PBEsol run on Hg2SiSe4 [I-42m, no. 121] finished: formation energy = -0.30 eV/atom
MACE-MPA-0 (machine-learned potential) run on Sn2Ru2Sr [I4/mmm, no. 139] finished: volume = 23.1 Å³/atom
OFR2 run on Au5AlP [P4/mmm, no. 123] finished: formation energy = 0.01 eV/atom
TASK run on OsK3S4 [I4/mmm, no. 139] finished: calculated band gap = 0.00 eV
PBEsol run on Ni4Nb [I4/m, no. 87] finished: formation energy = -0.23 eV/atom
PET-MAD-S 1.6 (machine-learned potential) run on Al2InSc3N6 [Amm2, no. 38] (remark: without LO-TO splitting) finished: highest zone-center phonon frequency = 677 cm-1
r2SCAN+D4 run on Al3In3As2Sb4 [P3m1, no. 156] (remark: doubtful: it includes the strain energy of another functional's geometry) finished: formation energy = -0.26 eV/atom
SCAN+rVV10 run on zinc nitride (Zn3N2) [P63/mmc, no. 194] finished: calculated band gap = 0.00 eV; vs experiment: Zn3N2 (Ia-3): optical gap = 1.25 eV (film, optical transmission)
LDA run on AuRhS2 [P2/c] (remark: doubtful: the gap is so narrow that the bands may be crossed or inverted) finished: calculated smallest direct gap = 0.040 eV
r²SCAN run on BaAlInPo4 [P422] finished: onset of strong absorption (10 per μm) = 1.838 eV, reflectance at 589 nm = 35.26 %, refractive index at 589 nm = 3.480, extinction coefficient at 589 nm = 1.196, refractive index at 193 nm = 1.267, extinction coefficient at 193 nm = 2.032
PET-MAD-S 1.6 (machine-learned potential) run on Sc2AsSe [Pmmn] (remark: without LO-TO splitting) finished: highest zone-center phonon frequency = 253 cm-1
PBEsol run on Cd2Zn2Se3Te [C2] finished: lattice constant a = 13.20 Å, lattice constant b = 5.985 Å, lattice constant c = 5.993 Å, density = 5.643 g/cm³, mean distance to the nearest neighbour = 2.517 Å, β of the conventional cell = 116.5 °
r2SCAN+D3(BJ) run on HfTiS2Se2 [P-3m1], -0.5% biaxial strain in the (0001) plane finished: lattice constant a = 3.566 Å, lattice constant c = 11.87 Å, density = 5.694 g/cm³, mean distance to the nearest neighbour = 2.541 Å, shortest distance from Hf to its first shell of neighbours = 2.626 Å, longest distance from Hf to its first shell of neighbours = 2.626 Å
MACE-MPA-0 (machine-learned potential) run on Zr4Co4AlIn [C2/m] finished: formation energy = -0.38 eV/atom
r²SCAN run on ZnHgMg2S4 [R3m, no. 160] finished: formation energy = -1.10 eV/atom
LC-ωPBE run on Ca2HgO3 [P-3m1] finished: calculated smallest direct gap = 8.091 eV
HSE06 run on Hf2Sc3N4 [R-3m, no. 166], +0.5% axial strain in the [0001] direction finished: density of states within about 0.2 eV of the Fermi level = 0.242 states/eV per atom, energy relative to the unstrained cell = 0.294 meV/atom, uniaxial stress, positive in tension = 1.480 GPa
PBEsol run on W2Rh2CoAl5 [P1], P1 order finished: density of states within about 0.4 eV of the Fermi level = 0.452 states/eV per atom, energy relative to the C2/m order = -1.763 meV/atom
SOGGA11-X run on C10H5F5Fe [P21/m], at 3 GPa finished: calculated smallest direct gap = 7.168 eV
r²SCAN run on LiSeAsS [Cm, no. 8], +0.5% (100) biaxial strain (remark: doubtful) finished: hole mass (harmonic mean over directions) = 0.339 m_e
PBEsol run on CrRb2Cl2Br2 [I4/mmm, no. 139], AFM, alternating (001) planes finished: calculated band gap = 0.00 eV
PET-OMat-S+D3(BJ) (machine-learned potential) run on Ruddlesden-Popper strontium orthotitanate [I4/mmm, no. 139], +3% [110]/[001] shear strain finished: energy relative to the unstrained cell = 2.808 meV/atom, shear stress = 2.170 GPa
r²SCAN run on RhGe2 [Fm-3m, no. 225] finished: density = 8.083 g/cm³, mean distance to the nearest neighbour = 2.549 Å, lattice constant a = 5.886 Å, mean distance from the Ge site to its 4 nearest neighbours = 2.549 Å
HSE06 run on AlGaSc3Sb5 [Imm2, no. 44] finished: calculated smallest direct gap = 1.281 eV
r²SCAN run on SnSc2Se [Cmcm, no. 63] finished: density = 5.371 g/cm³, mean distance to the nearest neighbour = 2.728 Å, lattice constant a = 4.033 Å, lattice constant b = 21.67 Å, lattice constant c = 4.070 Å, mean distance from the Sn site to its 9 nearest neighbours = 2.998 Å
PBEsol run on Pb2RuCaO6 [R-3, no. 148] finished: volume = 13.5 Å³/atom
r²SCAN run on CoW2Ta2 [I4/mmm, no. 139], at the lattice parameters of Ta2W2Ru finished: density of states within about 0.2 eV of the Fermi level = 0.472 states/eV per atom, spin polarisation near the Fermi level = 46.10 %, shear modulus (Hill average) = 99.41 GPa, Young's modulus (Hill average) = 259.9 GPa, elastic constant C11 = 365.5 GPa, elastic constant C12 = 173.4 GPa
r²SCAN run on La2Cu2AlGa5 [Amm2], +2.4% uniaxial strain along [001] finished: lattice constant a = 6.020 Å, lattice constant b = 6.021 Å, lattice constant c = 10.64 Å, density = 6.721 g/cm³, mean distance to the nearest neighbour = 2.602 Å, shortest distance from Al to its first shell of neighbours = 2.451 Å
r²SCAN run on In2B4PSb5 [P3m1], +1.5% biaxial strain in the (0001) plane finished: density of states within about 0.4 eV of the Fermi level = 0.314 states/eV per atom
HLE17 run on M'-lutetium tantalate, -1.5% (010) biaxial strain finished: mean electron effective mass = 2.77 m_e
r²SCAN run on Ni2Ru6Sc3Mg [R3m, no. 160] finished: calculated band gap = 0.00 eV
PBEsol run on AgFe2SbTe4 [I-42m] (remark: not the ground state) finished: elastic constant C13 = 35.21 GPa, elastic constant C33 = 51.09 GPa, elastic constant C44 = 8.92 GPa, largest spin moment on one atom = 2.605 μB, Poisson's ratio (Hill average) = 0.389, longitudinal speed of sound in a polycrystal = 2.961 km/s